{"formula": "K2 O6 Ta1 V1", "sg": "P4/mmm", "xc": "PET-MAD-S 1.6 (machine-learned potential)", "lowest optical phonon at the zone centre (negative if imaginary) [cm⁻¹]": -533.9}
{"formula": "N1 Ti1", "case": "under 3 GPa pressure", "xc": "LDA", "remark": "without LO-TO splitting", "highest zone-center phonon frequency [cm-1]": 564}
{"formula": "N2 Sc1 Y1", "sg": "P3m1", "xc": "SevenNet-0 (machine-learned potential)", "remark": "without LO-TO splitting", "highest zone-center phonon frequency [cm-1]": 496}
{"formula": "S1 Si1 Zr1", "sg": "P4/nmm", "xc": "MACE-MPA-0+D3(BJ) (machine-learned potential)", "lowest optical phonon at the zone centre (negative if imaginary) [cm⁻¹]": 145.1}
{"formula": "SnGeSi6", "sg": "Amm2", "case": "-1.6% uniaxial strain along [010]", "xc": "r²SCAN", "volume [Å³/atom]": 21.8}
{"formula": "AlN", "sg": "P63/mmc", "case": "+1.5% uniaxial strain along [11-20]", "xc": "revTPSS", "calculated smallest direct gap [eV]": 4.901, "lab value": "AlN (F-43m): smallest direct gap = 5.93 eV (film, spectroscopic ellipsometry)"}
{"formula": "AlNbN2Br2", "sg": "Pm", "case": "-0.5% biaxial strain in the (100) plane", "xc": "PBE+D3(BJ)", "volume [Å³/atom]": 17.1}
{"formula": "Cd2Zn3S3Se2", "sg": "R3m", "case": "+3% uniaxial strain along [0001], other dimensions held", "xc": "r²SCAN", "calculated band gap [eV]": 1.54}